r²SCAN gives VFe3 (Pm-3m) (+0.5% uniaxial strain along [111]) (remark: doubtful; without LO-TO splitting) a highest-frequency Γ mode without LO–TO splitting of 335 cm-1.
HSE gives Cu2Ga2SSe3 (C2) a calculated minimum direct energy gap of 1.571 eV and a harmonic average of the effective mass of holes over crystal directions of 0.340 m₀. In experiments on CuGaS0.5Se1.5 (alloy, I-42d), the optical gap is 1.67 eV (absorption).
r2SCAN+D3(BJ)-ATM predicts that BBaFO3Zn (P-6) has an atomic volume of 13.5 Å^3/atom. In the lab, it shows a volume of 13.59 Å³/atom (diffraction).
HSE gives H2TeZr (R3m) a crystal density of 6.569 g/cm3, a ⟨d_NN⟩ of 2.253 angstrom, an a-axis length of 3.591 angstrom, a unit-cell parameter c of 15.00 angstrom and a ⟨d⟩ from the Te site to its 14 NNs of 3.080 angstrom.
PET-OMAD-S (machine-learned potential) predicts that Al6N2P2SbAs (P1) has a bulk modulus B of 94 GPa.
TASK gives h-BN (P63/mmc) (+1.5% shear strain between [0001] and [1-100]) a calculated bandgap energy of 5.83 eV. In the lab, unstrained BN (hexagonal, P63/mmc) shows a band gap of 5.97 eV (bulk).
HSE predicts that F6SbTl (C2/m) ((001)-plane biaxial strain: +1%) has a calculated bandgap energy of 5.37 eV.
SCAN gives InLa2Sn (P4/mmm) (at the lattice parameters of La2InGa) an electronic density of states near the Fermi level (within about 0.2 eV) of 0.915 states/eV per atom and an average Fermi velocity of 3.597 10⁵ m/s.
HSE gives Sc2InAlN4 (R-3m) (+1.5% biaxial strain in the (0001) plane, other dimensions held) a calculated bandgap energy of 2.55 eV.
SevenNet-0 (machine-learned potential) gives InLiSSe (I212121) a bulk modulus B of 31 GPa.
r²SCAN predicts that TiO2 (C2/m) (on the lattice of HfO2) (remark: without LO-TO splitting) has a highest-frequency Γ mode without LO–TO splitting of 669 cm-1. Experiment gives unstrained TiO2 (rutile, P42/mnm) a highest zone-centre phonon of 826 cm⁻¹ (Raman-active B2g mode).
GGA-PBEsol gives Al2Nb2Ru5Ti (P4/mmm) a bulk resistivity at room temperature of 15.6 micro-ohm cm.
LDA predicts that Ge2Mg3PtZn3 (P-62m) has an electronic density of states near the Fermi level (within about 0.2 eV) of 0.277 states/eV per atom.
PET-OMAD-S (machine-learned potential) gives Au4CaPd (F-43m) (remark: without LO-TO splitting) a highest-frequency Γ mode without LO–TO splitting of 238 cm-1.
PET-OMAD-S (machine-learned potential) predicts that chalcopyrite P2SiZn ((100) biaxial strain, ε_∥ = +2%, ε_⊥ = 0) has an E_strain of 9.198 meV atom⁻¹ and an average in-plane normal stress (+ tensile, − compressive) of 3.759 GPa.
TPSSh gives BeAg2TiS4 (I-42m) an atomic volume of 20.4 Å^3/atom.